Simulation summary

| crystal | symmetry | system | experiment | theory | remark | result |
|---|---|---|---|---|---|---|
| Al2NbNi | Pmmn | - | - | BLYP | - | density of states within about 0.2 eV of the Fermi level 0.597 states/eV per atom |
| L12 Pt3In | Pm-3m | +1.6% biaxial strain in the (111) plane, other dimensions held | - | HISS | - | density of states within about 0.2 eV of the Fermi level 0.553 states/eV per atom; mean Fermi velocity 5.162 10⁵ m/s; energy relative to the unstrained cell 12.46 meV/atom; mean in-plane stress, positive in tension 7.456 GPa |
| RuTi2 | I4/mmm | - | - | PBEsol | - | density of states within about 0.2 eV of the Fermi level 0.989 states/eV per atom; mean Fermi velocity 3.116 10⁵ m/s; Drude plasma energy (in the basal plane) 5.225 eV; Drude plasma energy (along c) 3.207 eV; resistivity times mean free path, ρλ (mean over directions) 8.603 10⁻¹⁶ Ω m²; resistivity times mean free path, ρλ (in the basal plane) 6.831 10⁻¹⁶ Ω m² |
| CuGaRh2 | Fm-3m | - | - | PBEsol+SOC | - | density of states within about 0.2 eV of the Fermi level 1.044 states/eV per atom; mean Fermi velocity 3.257 10⁵ m/s |
| SrTl | Pm-3m | - | - | LDA (VWN) | - | density of states within about 0.2 eV of the Fermi level 0.572 states/eV per atom; mean Fermi velocity 7.655 10⁵ m/s |
| Si4C3Ge | Pmm2 | +2% biaxial strain in the (001) plane | - | HSE06 | - | density of states within about 0.2 eV of the Fermi level 0.076 states/eV per atom; mean in-plane stress, positive in tension 6.207 GPa |
| Al3MoTi2 | Cmmm | - | - | PBEsol | - | density of states within about 0.2 eV of the Fermi level 0.670 states/eV per atom; shear modulus (Hill average) 72.18 GPa; Young's modulus (Hill average) 184.7 GPa; Drude plasma energy (mean over directions) 4.449 eV; resistivity times mean free path, ρλ (mean over directions) 11.01 10⁻¹⁶ Ω m²; Poisson's ratio (Hill average) 0.279 |
| SrMg2Ag3 | P6/mmm | - | - | SCAN | - | density of states within about 0.2 eV of the Fermi level 0.378 states/eV per atom |
| Ag2NiSn2 | P-6m2 | constrained to the NiCu2Sn2 lattice | - | HSE12 | - | density of states within about 0.2 eV of the Fermi level 0.167 states/eV per atom |
| Ti2NbC | C2/m | - | - | rev-vdW-DF2 | - | density of states within about 0.2 eV of the Fermi level 0.844 states/eV per atom; mean Fermi velocity 3.094 10⁵ m/s |
| LiRu3Si2 | P4/mmm | - | - | HSE06 | - | density of states within about 0.2 eV of the Fermi level 0.581 states/eV per atom |
| CGdSn | P4/nmm | - | - | optB86b-vdW+U | - | density of states within about 0.2 eV of the Fermi level 0.626 states/eV per atom; largest spin moment on one atom 6.851 μB |
| AlNb2 | I4/mmm | constrained to the Nb2In lattice | - | PBEsol+SOC | - | density of states within about 0.2 eV of the Fermi level 1.094 states/eV per atom; mean Fermi velocity 2.893 10⁵ m/s |
| Au3Si | Pmmm | - | - | PBEsol | - | density of states within about 0.2 eV of the Fermi level 0.294 states/eV per atom; mean Fermi velocity 9.570 10⁵ m/s; Drude plasma energy (mean over directions) 7.014 eV; resistivity times mean free path, ρλ (mean over directions) 10.38 10⁻¹⁶ Ω m² |
| NiPt | R-3m | - | Ni0.5Pt0.5 (alloy, Fm-3m): ordered moment 0.28 μB (for Ni, magnetic diffuse neutron scattering) | PBEsol | - | density of states within about 0.2 eV of the Fermi level 1.461 states/eV per atom; mean Fermi velocity 3.385 10⁵ m/s; spin polarisation near the Fermi level -64.65 %; largest spin moment on one atom 0.794 μB |
| FeGeSr | P4/nmm | - | - | PBEsol | not the ground state | density of states within about 0.2 eV of the Fermi level 0.852 states/eV per atom; spin polarisation near the Fermi level -55.74 %; shear modulus (Hill average) 20.99 GPa; Young's modulus (Hill average) 52.08 GPa; elastic constant C11 77.82 GPa; elastic constant C12 24.05 GPa |
| Cr3Si-type PtV3 | - | (001) biaxial strain, ε = +2.4% | - | LDA | - | density of states within about 0.2 eV of the Fermi level 1.422 states/eV per atom; energy relative to the unstrained cell 21.60 meV/atom; mean in-plane stress, positive in tension 10.60 GPa |
| Ti3VSi4 | Pmmm | - | - | PBEsol | - | density of states within about 0.2 eV of the Fermi level 0.627 states/eV per atom |
| PtV | Pm-3m | - | - | HSE06 | - | density of states within about 0.2 eV of the Fermi level 0.772 states/eV per atom; largest spin moment on one atom 2.328 μB |
| Al4NbTi | F-43m | - | - | WC | - | density of states within about 0.2 eV of the Fermi level 0.481 states/eV per atom |
| AlTa2Zn | I4/mmm | - | - | r²SCAN | - | density of states within about 0.2 eV of the Fermi level 0.503 states/eV per atom; Drude plasma energy (mean over directions) 5.625 eV; Drude plasma energy (in the basal plane) 6.098 eV; Drude plasma energy (along c) 4.535 eV; resistivity times mean free path, ρλ (mean over directions) 10.88 10⁻¹⁶ Ω m²; resistivity times mean free path, ρλ (in the basal plane) 9.945 10⁻¹⁶ Ω m² |
| cubic LaFeO3 | Pm-3m | - | LaFeO3 (orthorhombic perovskite, Pnma): ordered moment 4.6 μB (for Fe) | LDA (VWN) | - | density of states within about 0.2 eV of the Fermi level 0.516 states/eV per atom; spin polarisation near the Fermi level -58.53 %; largest spin moment on one atom 2.491 μB |
| C2Hf3NbSi2 | P3m1 | - | - | HISS | - | density of states within about 0.2 eV of the Fermi level 0.377 states/eV per atom |
| NbNi3 | P63/mmc | - | - | HSE06 | - | density of states within about 0.2 eV of the Fermi level 0.374 states/eV per atom |